Simulation summary

- SrIrO3 in Cmcm: DFT (PBEsol) (remark: doubtful) cell volume per atom 12.1 Å³/atom
- gallium niobium oxide GaNbO4 in P2/c, No. 13: DFT (r2SCAN) cell volume per atom 10.6 Å³/atom [measured: GaNbO4 (C2): volume 12.59 Å³/atom (diffraction)]
- Sc2C3N6 in C2/m, No. 12: PET-OMAD-S (machine-learned potential) cell volume per atom 10.8 Å³/atom
- A15 Mo3Ge: DFT (PBEsol) cell volume per atom 14.8 Å³/atom